First-principles data

ordered Ta0.5Nb0.5O2 (#65) was studied in r²SCAN, where its average DOS within approximately ±0.2 eV of the Fermi level equals 0.460 states/eV per atom.

Within GGA-PBE, AlNbHfC (#164) (-1.5% axial strain in the [0001] direction) is found to have an average DOS within approximately ±0.2 eV of the Fermi level of 0.321 states/eV per atom, a strain energy of 2.629 meV per atom and a uniaxial stress (tension positive) of -3.601 GPa.

Cu3AgPt (#160) was studied in LDA (VWN), where its average DOS within approximately ±0.2 eV of the Fermi level equals 0.336 states/eV per atom.

Within revPBE, Cu2GePSb (#99) (lattice fixed to that of Cu2GePAs) is found to have an average DOS within approximately ±0.2 eV of the Fermi level of 0.316 states/eV per atom.

AlBaGe (#187) was studied in GGA-PBEsol, where its average DOS within approximately ±0.2 eV of the Fermi level equals 0.561 states/eV per atom and its ⟨v_F⟩ equals 4.476 10⁵ m/s.

A sheet of NbSSe (+0.75% biaxial strain in its plane) was studied in GGA-PBE, where its average DOS within approximately ±0.2 eV of the Fermi level equals 0.950 states/eV per atom, its strain energy equals 1.240 meV per atom and its avg. in-plane σ_2D (tension > 0) equals 0.963 N/m.

Ir5Ce (#191) was studied in LDA, where its average DOS within approximately ±0.2 eV of the Fermi level equals 1.272 states/eV per atom.

Within GGA-PBEsol, Ta2Si (#140) is found to have an average DOS within approximately ±0.2 eV of the Fermi level of 0.550 states/eV per atom, a Drude plasma energy ħω_p averaged over directions of 3.373 eV, a basal-plane Drude plasma energy ħω_p of 3.105 eV, a bare c-axis plasma frequency ω_p,c of 3.854 eV, a product of resistivity and electron mean free path, averaged over directions of 18.20 10⁻¹⁶ Ω m² and an ab-plane ρ × λ of 19.46 10⁻¹⁶ Ω m².

Within GGA-PBE, TiRuS4 (#65) (pressurized to 5 GPa) is found to have an average DOS within approximately ±0.2 eV of the Fermi level of 0.610 states/eV per atom.

Within r²SCAN, PtNbHfSe6 (#156) is found to have an average DOS within approximately ±0.2 eV of the Fermi level of 0.299 states/eV per atom.

Within optB88-vdW, cubic ReO3 is found to have an average DOS within approximately ±0.2 eV of the Fermi level of 0.222 states/eV per atom, a ⟨v_F⟩ of 8.592 10⁵ m/s, a Voigt–Reuss–Hill shear modulus of 128.7 GPa, a modulus of elasticity (Hill average) of 328.8 GPa, a C11 of 633.0 GPa and a C12 of 53.44 GPa. When it is measured, the shear modulus is 125.76 GPa (cubic, 293 K, Hill average from single-crystal elastic constants, resonance), the C11 is 570 GPa (ReO3 type, single crystal, 303 K, free vibration resonance) and the C12 is 7 GPa (ReO3 type, single crystal, 303 K, free vibration resonance).

Within MS2, CoIr2PtSi4 (#6) is found to have an average DOS within approximately ±0.2 eV of the Fermi level of 0.245 states/eV per atom.

Ag3GdSi2 (#191) was studied in GGA-PBEsol (remark: doubtful), where its average DOS within approximately ±0.2 eV of the Fermi level equals 0.529 states/eV per atom and its electron spin polarization in an energy window around E_F equals -32.62 %.

Within LDA, In4N3As (#38) (biaxially strained by -2% in the (010) plane) is found to have an average DOS within approximately ±0.2 eV of the Fermi level of 0.115 states/eV per atom, a strain energy of 7.368 meV per atom and a ⟨σ_∥⟩ (tension positive) of -3.260 GPa.

Ti3MoCN (Imm2) was studied in AM05, where its average DOS within approximately ±0.2 eV of the Fermi level equals 0.491 states/eV per atom.

Within GGA-PBEsol, NiTiSi2 (#123) is found to have an average DOS within approximately ±0.2 eV of the Fermi level of 0.493 states/eV per atom and a ⟨v_F⟩ of 4.176 10⁵ m/s.

MnMgGe (#129) (-2.25% strain along [001], no Poisson relaxation) was studied in GGA-PBE, where its average DOS within approximately ±0.2 eV of the Fermi level equals 0.577 states/eV per atom, its electron spin polarization in an energy window around E_F equals -26.75 %, its maximum spin magnetic moment on a single atom equals 2.153 Bohr magnetons, its strain energy equals 4.660 meV per atom and its uniaxial stress (tension positive) equals -3.994 GPa. Experimentally, unstrained MnMgGe (P4/nmm) has an ordered moment of 2.9 μB (powder, for Mn, 2 K, neutron diffraction).

Within GGA-PBE, layered perovskite RuSr2O4 (+2% axial strain in the [100] direction) is found to have an average DOS within approximately ±0.2 eV of the Fermi level of 0.506 states/eV per atom, an electron spin polarization in an energy window around E_F of 7.97 %, a maximum spin magnetic moment on a single atom of 0.284 Bohr magnetons, a strain energy of 2.606 meV per atom and a uniaxial stress (tension positive) of 2.888 GPa.

Within PBE+D3(BJ), trigonal BaSi2 (#164) is found to have an average DOS within approximately ±0.2 eV of the Fermi level of 0.285 states/eV per atom and a ⟨v_F⟩ of 5.878 10⁵ m/s.

CdGe2HfO5 (#156) (lattice fixed to that of ZnGe2HfO5) was studied in LDA, where its average DOS within approximately ±0.2 eV of the Fermi level equals 0.117 states/eV per atom.

Within GGA-PBEsol, PdPtGe (#119) is found to have an average DOS within approximately ±0.2 eV of the Fermi level of 0.276 states/eV per atom, a ⟨v_F⟩ of 9.796 10⁵ m/s, a Drude plasma energy ħω_p averaged over directions of 6.787 eV, a basal-plane Drude plasma energy ħω_p of 5.543 eV, a bare c-axis plasma frequency ω_p,c of 8.761 eV and a product of resistivity and electron mean free path, averaged over directions of 11.26 10⁻¹⁶ Ω m².

CuCo (#187) (biaxially strained by -0.8% in the (11-20) plane) was studied in GGA-PBEsol, where its average DOS within approximately ±0.2 eV of the Fermi level equals 1.061 states/eV per atom, its ⟨v_F⟩ equals 3.082 10⁵ m/s, its electron spin polarization in an energy window around E_F equals -67.61 %, its maximum spin magnetic moment on a single atom equals 1.599 Bohr magnetons, its strain energy equals 1.439 meV per atom and its ⟨σ_∥⟩ (tension positive) equals -2.342 GPa.

In4C2Ge (#160) (pressurized to 8 GPa) was studied in LDA (remark: doubtful: the average over energy may be far from the value at the Fermi level itself, and can even change the other way), where its average DOS within approximately ±0.2 eV of the Fermi level equals 0.323 states/eV per atom.

PdTe2 (P-3m1) (-2% uniaxial strain along [1-100]) was studied in GGA-PBEsol, where its average DOS within approximately ±0.2 eV of the Fermi level equals 0.491 states/eV per atom, its strain energy equals 2.111 meV per atom and its uniaxial stress (tension positive) equals -1.518 GPa.